Computed values

AlIn₅N₆ [R3]
functional: GFN1-xTB (tight binding)
mean atomic volume: 17 A^3/atom

InGa6As7 [R3m], at 8 GPa
functional: GGA-PBEsol
mean atomic volume: 21 A^3/atom

Al₄As₂PSb [Pm], +1.6% [001] uniaxial strain
functional: DFT-LDA
mean atomic volume: 23 A^3/atom

MgZnO2 [R3m], -1% biaxial strain in the (10-10) plane
functional: rigid-ion Morse (force field)
mean atomic volume: 12 A^3/atom

PtNi2GeSi2 [Pmm2], at 16 GPa
functional: PET-OMat-S (machine-learned potential)
mean atomic volume: 12 A^3/atom

As₂GaIn₃N₂ [P-4m2], (100) in-plane biaxial strain of +2%
functional: GGA-PBEsol
mean atomic volume: 20 A^3/atom

CoMn₂Ni [Pmmm], 4 GPa
functional: GGA-PBE
mean atomic volume: 11 A^3/atom

BaHf₂O₆Sr [P4/mmm], 4.5 GPa
functional: optB88-vdW
mean atomic volume: 14 A^3/atom

MoN₂Ti₂V [Imm2], +1% [010] uniaxial strain
functional: DFT-LDA
mean atomic volume: 11 A^3/atom

Zr2CuSe4 [Fd-3m], -0.5% biaxial strain in the (110) plane
functional: GFN1-xTB (tight binding)
mean atomic volume: 23 A^3/atom

Co₂CuNi [Pmm2], (001) in-plane biaxial strain of -1.2%
functional: r²SCAN
mean atomic volume: 11 A^3/atom

AsTe [Fm-3m]
functional: r²SCAN+D3(BJ)
mean atomic volume: 25 A^3/atom

ordered Ni₂Ge₀.₇₅Si₀.₂₅ [Imm2], 12 GPa
functional: r²SCAN
mean atomic volume: 11 A^3/atom

BrFePZn [Pm], (100) in-plane biaxial strain of +1.6%
functional: GGA-PBE
mean atomic volume: 19 A^3/atom

Mo [Im-3m]
functional: CHGNet 0.3.0 (machine-learned potential)
mean atomic volume: 16 A^3/atom
experiment: volume 15.57 Å³/atom (diffraction)

AlLiSe₂ [R3m]
functional: LAK
mean atomic volume: 24 A^3/atom

Cd₄Mg₂Se₃Te₃ [P3m1]
functional: GGA-PBE
mean atomic volume: 32 A^3/atom

GeSi₅W₃ [Cm]
functional: GGA-PBEsol
mean atomic volume: 14 A^3/atom

CdHgSeTe [Pmm2]
functional: PBEsol+D3(BJ)
mean atomic volume: 31 A^3/atom

CHfNZr [P2/m], -0.5% [001] uniaxial strain
functional: optB86b-vdW
mean atomic volume: 12 A^3/atom

MoS₃SeW [P3m1], (0001) in-plane biaxial strain of -1.6%
functional: PET-OMAD-S+D3(BJ) (machine-learned potential)
mean atomic volume: 17 A^3/atom

C40 Ge₂Ta, (10-10) in-plane biaxial strain of -3%
functional: GGA-PBE
mean atomic volume: 16 A^3/atom
experiment: unstrained Ge2Ta (P6222): volume 15.79 Å³/atom (diffraction)

BaHf₄O₁₂PbSr₂ [I4/mmm], (001) in-plane biaxial strain of -0.5%
functional: r²SCAN
mean atomic volume: 14 A^3/atom

Nb3AlC2 [P63/mmc], -2% biaxial strain in the (0001) plane
functional: GGA-PBEsol
mean atomic volume: 13 A^3/atom

cubic SZn, (111) in-plane biaxial strain of -1%
functional: PET-OMAD-S+D3(BJ) (machine-learned potential)
mean atomic volume: 18 A^3/atom
experiment: unstrained SZn (F-43m): volume 19.78 Å³/atom (diffraction)

C₂Hf₄N₃Ta [R-3m], (0001) in-plane biaxial strain of +1.6%
functional: GGA-PBEsol
mean atomic volume: 12 A^3/atom

Ba₂O₆SnTi [Pmm2], -1.6% [001] uniaxial strain
functional: GGA-PBE
mean atomic volume: 14 A^3/atom

Nd2ZnTiO6 [P4/mmm]
functional: GGA-PBEsol
mean atomic volume: 12 A^3/atom

AsAuCa₂ [Fm-3m], (110) in-plane biaxial strain of -1.5%
functional: GGA-PBEsol
mean atomic volume: 22 A^3/atom

ordered Ga₀.₂₅Al₀.₇₅N [P-43m], (001) in-plane biaxial strain of +2%
functional: WC
mean atomic volume: 11 A^3/atom

AsAuO₂ [P4mm]
functional: GGA-PBE
mean atomic volume: 14 A^3/atom

L12-ordered NiPt₃
functional: rev-vdW-DF2
mean atomic volume: 14 A^3/atom